First-principles data

Q: What does PET-MAD-S 1.6+D3(BJ) (machine-learned potential) give for HgBr$_2$ [P4$_2$/nmc]?
A: The atomic volume is 32.9 Å3/atom.
Experiment gives HgBr2 (Cmc21) a volume of 32.73 Å³/atom (diffraction).

Q: What does SevenNet-0 (machine-learned potential) give for SrPbZr2O6 [P4/mmm]?
A: The formation energy is -2.82 eV/atom.

Task: estimate the PBE result for TiSiO$_4$ [P6$_3$mc] (remark: doubtful).
Answer: hole effective mass m$_h$* harmonically averaged over directions 1.817 m_e

Task: estimate the PBE+D3(BJ) result for ZrPtS$_4$ [P2/m] (uniaxial strain ∥ [001]: +3%, transverse dimensions constant).
Answer: mean distance to the closest neighbouring atom 2.455 Å, smallest first-neighbour distance of sulfur 2.423 Å and d$_{max}$ from S to its first coordination shell 2.569 Å

Q: What does SCAN give for GeSb2Te4 [I-4m2] (remark: doubtful: it includes the strain energy of another functional's geometry)?
A: The formation energy is 0.00 eV/atom.
As measured, GeSb2Te4 (layered tetradymite-like, R-3m) has a formation enthalpy of -79.14 kJ/mol (298 K, silver-saturated, extrapolated from 455-505 K, EMF of galvanic cells).

Task: estimate the MACE-MPA-0 (machine-learned potential) result for 14H-SiC.
Answer: atomic volume 10.6 Å3/atom
Measurements on it find a volume of 10.35 Å³/atom (diffraction).

Q: What does PBE give for ordered Mo$_{0.5}$W$_{0.5}$Se$_3$ [P4mm] (remark: doubtful)?
A: The DOS near E$_F$ (about ±0.2 eV) is 0.323 states/eV per atom.

Q: What does PBEsol give for CdZn3Se4 [P-43m] (-0.8% biaxial strain in the (001) plane)?
A: The average electron effective mass is 0.08 m_e.

Task: estimate the PBE+D3(BJ) result for TiPBr [P3m1] (-1.5% (0001) biaxial strain).
Answer: strain along the (0001) plane normal 0.478 %

Task: estimate the r2SCAN result for LiCdC$_{12}$ [P6/mmm] (remark: doubtful: it relaxed to a cell whose proportions differ from the given one's by over 8%).
Answer: atomic volume 12.2 Å3/atom

Q: What does r2SCAN give for ordered Cd$_{0.75}$Zn$_{0.25}$O [P$\bar{6}$m2]?
A: The atomic volume is 14.6 Å3/atom.

Q: What does PET-MAD-S 1.6 (machine-learned potential) give for Pb$_2$ZrTiO$_6$ [R3m] (-1% [0001] uniaxial strain)?
A: The atomic volume is 13.4 Å3/atom.